First-principles data

W6AlGa2C3 in Cm; SevenNet-0 (machine-learned potential); average volume per atom: 13.4 Å^3/atom
Fe3Ir4Ga in P4/mmm; HISS; average volume per atom: 13.6 Å^3/atom
Lu2SiSe in R-3m; optB88-vdW; average volume per atom: 23.1 Å^3/atom
Al5AgSe8 in F-43m; r²SCAN; average volume per atom: 21.9 Å^3/atom
L12 NbRu3, -0.8% isotropic strain within the (111) plane; rMS-RPBEl; average volume per atom: 14.3 Å^3/atom
LaRhAl4Si2 in P4/mmm; PBEsol; average volume per atom: 17.9 Å^3/atom
LuInN2 in I41/amd; r²SCAN; average volume per atom: 13.1 Å^3/atom
SnMgSe2 in P63mc, uniaxially strained by +0.8% along [1-100]; r2SCAN+rVV10; average volume per atom: 28.2 Å^3/atom
TiSi4C5 in Imm2; PBEsol; average volume per atom: 10.8 Å^3/atom
ordered Sn0.375Ge0.375Si0.25 in P3m1; SCAN+rVV10; average volume per atom: 26.0 Å^3/atom
Sc2SnSe4 in C2/m; SOGGA; average volume per atom: 25.4 Å^3/atom
Ba2SnBi in P4/mmm; r²SCAN; average volume per atom: 37.9 Å^3/atom
CaMg3H4As4 in P2; vdW-DF-cx; average volume per atom: 18.6 Å^3/atom
TaNbMo in I4/mmm; r2SCAN+SOC; average volume per atom: 17.1 Å^3/atom
Cd2ScGe in P4/mmm; LDA; average volume per atom: 18.9 Å^3/atom
Sn2PbGeSe2Te2 in Pm, -0.8% biaxial strain in the (001) plane; LDA; average volume per atom: 26.9 Å^3/atom
Zr3S5Se in Cm; PET-MAD-S 1.6+D3(BJ) (machine-learned potential); average volume per atom: 23.2 Å^3/atom
CdTe (cadmium telluride); r2SCAN+SOC; average volume per atom: 35.2 Å^3/atom; vs expt.: volume = 34.01 Å³/atom (diffraction)
AgNCO in P21/m; LDA; average volume per atom: 13.3 Å^3/atom; vs expt.: volume = 14.89 Å³/atom (diffraction)
Heusler YPd2In; MS2; average volume per atom: 18.9 Å^3/atom
B19 TiPt in Pmma, -1% isotropic strain within the (001) plane; r2SCAN+SOC; average volume per atom: 15.2 Å^3/atom; vs expt.: unstrained TiPt (Pm-3m): volume = 16.26 Å³/atom (diffraction)
Cs2SrCdCl6 in Fm-3m; r2SCAN+D3(BJ); average volume per atom: 31.9 Å^3/atom
Ti6AlSiC4 in P-6m2; PET-MAD-S 1.6 (machine-learned potential); average volume per atom: 12.4 Å^3/atom
SrMg2N2 in P-3m1, uniaxially strained by -0.75% along [1-100]; OFR2; average volume per atom: 14.2 Å^3/atom
ordered Ta0.5Nb0.5Ni in P4/mmm; LDA; average volume per atom: 13.6 Å^3/atom
Zr3Mo2 in R-3m; PBEsol; average volume per atom: 19.0 Å^3/atom
YHfIr2Al in I-4m2; r²SCAN; average volume per atom: 19.7 Å^3/atom
Li3Ga in Fm-3m; LDA; average volume per atom: 14.6 Å^3/atom
ordered GaP0.25Sb0.75 in R3m; LDA; average volume per atom: 25.7 Å^3/atom
SnGe4Si in Imm2, at 1.5 gigapascals; HSE06; average volume per atom: 23.8 Å^3/atom
SrAuSn in P63/mmc; r2SCAN+rVV10; average volume per atom: 27.6 Å^3/atom; vs expt.: SrAuSn (Pnma): volume = 25.91 Å³/atom (diffraction)
ZrTaNb2N4 in P3m1; rVV10; average volume per atom: 11.4 Å^3/atom